Computed values

At the GGA-PBEsol level, a neutral Al antisite on the Ti site (AlTi) (next to 1 Ag, 5 Al, 6 Cu and 4 Ti) in Ti4AgCu3Al4 (Amm2) (36-atom cell) shows a DOS near E_F (about ±0.4 eV) of 0.824 states/eV per atom, a degree of spin polarisation around E_F of -3.56 % and a max. atomic spin moment m_s of 0.839 μ_B.
According to r2SCAN meta-GGA, a substitutional Si impurity at the Ga site (SiGa) in Hf3Ta2Ga3 (P6_3/mcm) (1 in 12) has an a-axis lattice constant of 7.869 Å, a cell length c of 5.424 Å, a mean distance between the dopant and its 11 nearest neighbours of 2.853 Å and a relative change in volume per atom of -0.416 %.
At the HISS level, Sn2Zr3Se8 (C2/m) shows a theoretical bandgap of 1.39 eV.
At the PET-OMat-S (machine-learned potential) level, Ti6V6Mn2Cu (Fmmm) shows a transverse elastic wave velocity in the polycrystal of 2.425 km/s and a Debye temperature (elastic) of 336.6 K.
At the r2SCAN meta-GGA level, ZrCoSi (Cmcm) shows an atomic volume of 14.6 Å^3/atom.
According to SOGGA, the (10-10) surface plane of La6RhSn2 (P-62m) (14.7 Å film) has a vacuum work function of 2.45 eV.
At the HSE06 hybrid DFT level, the (100) surface plane of Y2Au2Pb (P4_2/mnm) (7.9 Å film) shows a vacuum work function of 3.56 eV.
According to r2SCAN meta-GGA, a substitutional Y impurity at the W site (YW) in WAl5 (P6_322) (1 in 8) has an a-axis lattice constant of 4.909 Å, a cell length c of 8.921 Å, a mean distance between the dopant and its 12 nearest neighbours of 2.894 Å and a relative change in volume per atom of 2.697 %.
According to MS0, the (100) surface of CaCuAl (I4/mmm) (4.3 Å film) has a DOS near E_F (about ±0.2 eV) of 0.753 states/eV per atom.
According to HSE06 hybrid DFT, FeCoPd2 (I4/mmm) has a DOS near E_F (about ±0.2 eV) of 0.298 states/eV per atom, a degree of spin polarisation around E_F of -39.06 % and a max. atomic spin moment m_s of 3.576 μ_B.
At the revTPSS level, neutral interstitial H (H(i)) in HfPtGe (P31m) (27-atom cell) shows a DOS near E_F (about ±0.4 eV) of 0.339 states/eV per atom.
According to HSE06 hybrid DFT, the (001) surface plane of Ba6Mg2In (Fmmm) (9.1 Å film) has a vacuum work function of 2.56 eV.
At the B1WC level, Ga3Al2AsP3Sb (C2) (remark: doubtful: it includes the strain energy of another functional's geometry) shows a formation energy referenced to the Imm2 phases of Ga3Al2P4Sb and Ga3Al2As4Sb of 2.886 meV atom⁻¹.
At the r2SCAN meta-GGA level, Ba5SnS6 (C2/m) shows a theoretical bandgap of 2.18 eV.
At the AM05 level, a neutral Ca antisite on the In site (CaIn) in Ca2InBi5 (I4/mmm) (32-atom cell) shows a DOS near E_F (about ±0.4 eV) of 0.518 states/eV per atom.
According to r²SCAN+rVV10, a substitutional Ge impurity at the Sb site (GeSb) in SbFeO2F2 (C2/c) (1 in 6) (remark: doubtful) has a net spin magnetization integrated over the cell of 0.024 μ_B and a max. atomic spin moment m_s of 4.084 μ_B.
According to r2SCAN meta-GGA, a substitutional Br impurity at the Te site (BrTe) (site 2 of 4) in AuGa5Te8 (C2) (1 in 16) has an a-axis lattice constant of 8.768 Å, a b-axis lattice constant of 11.75 Å, a cell length c of 8.605 Å, a mean distance between the dopant and its 3 nearest neighbours of 2.856 Å and a relative change in volume per atom of 1.391 %.
According to r²SCAN+rVV10, a substitutional Re impurity at the Mn site (ReMn) in manganese aluminum (Pm-3m) (1 in 16) has a DOS near E_F (about ±0.4 eV) of 0.506 states/eV per atom, a degree of spin polarisation around E_F of -36.08 %, a net spin magnetization integrated over the cell of 48.6 μ_B and a max. atomic spin moment m_s of 3.473 μ_B.
According to r2SCAN meta-GGA, Hf3TiW4As8 (Cm) has a formation energy per atom of -0.52 eV atom⁻¹.
At the HSE06 hybrid DFT level, a substitutional Mn impurity at the B site (MnB) in magnesium boronitride (P4/mmm) (1 in 8) (remark: doubtful: the moment doesn't fit the electron count, so bands are partly filled on this k-mesh) shows a theoretical width of the largest electronic gap close to E_F of 1.722 eV, a theoretical HOMO-LUMO gap of 0.000 eV, a net spin magnetization integrated over the cell of 1 μ_B and a max. atomic spin moment m_s of 1.230 μ_B.
At the LDA+U level, Li substituting for Si in CuSiO3 (Pmma) (25% Li) (remark: not the ground state; doubtful: the moment doesn't fit the electron count, so bands are partly filled on this k-mesh) shows a net spin magnetization integrated over the cell of 3.166 μ_B and a max. atomic spin moment m_s of 0.516 μ_B.
At the r2SCAN meta-GGA level, the (10-10) surface plane of Ba2SrAu6 (P6/mmm) (7.1 Å film) shows a DOS near E_F (about ±0.2 eV) of 0.273 states/eV per atom.
According to r2SCAN meta-GGA, a neutral Zn vacancy (site 5 of 5) in La2Zn7Ga (P-4m2) (30-atom cell) has an average outward displacement of the defect's nearest neighbors of -0.160 Å and a largest atomic shift in the host crystal of 0.206 Å.
According to HSE06 hybrid DFT, KMgAsO4 (C2) has a theoretical bandgap of 5.82 eV.
According to HSE06 hybrid DFT, Pt2Ga2Al (P-3m1) has a DOS near E_F (about ±0.4 eV) of 0.165 states/eV per atom.
At the r²SCAN+D3(BJ)+SOC level, KZrF5 (Immm) (remark: doubtful) shows an electron band mass of 2.85 m_e.
At the GGA-PBEsol level, U2SbN2 (I4/mmm) shows an a-axis lattice constant of 3.818 Å, a cell length c of 12.10 Å, a volumetric mass density of 11.78 g/cm³, an average nearest-neighbor distance of 2.439 Å and a minimum interatomic distance of 2.226 Å. When it is measured, a = 3.893, c = 12.319 Å (diffraction) and the density is 11.116 g/cm³ ((Na0.25Bi0.75)2O2Cl type, X-ray density).
At the B3LYP level, ZrGe5N8 (I-4) shows a theoretical width of the largest electronic gap close to E_F of 3.128 eV and a theoretical HOMO-LUMO gap of 3.128 eV.
According to r²SCAN+D3(BJ), In7FeSe8 (Pm) (middle pair) (remark: doubtful) has a pairwise interaction energy ΔE_int (positive = repulsive) of 0.033 eV.
At the PET-OMat-S (machine-learned potential) level, BaAlSnH (P3m1) (remark: without LO-TO splitting) shows a highest-frequency Γ mode without LO–TO splitting of 1292 cm-1.
At the r2SCAN meta-GGA level, the (11-20) surface plane of Rh3Zn2Sb (P-3m1) (6.5 Å film) shows a vacuum work function of 4.75 eV.
According to GGA-PBEsol, a thin (110)-oriented layer of Ir4Zn5 (about 11 Å thick ({100} on the underlying cubic axes), with Cd for the outermost Zn) has an average nearest-neighbor distance of 2.610 Å, a thickness d from the bottommost to the topmost atom of 10.51 Å and a shortest interatomic distance between a substituted site and the remainder of the film of 2.814 Å.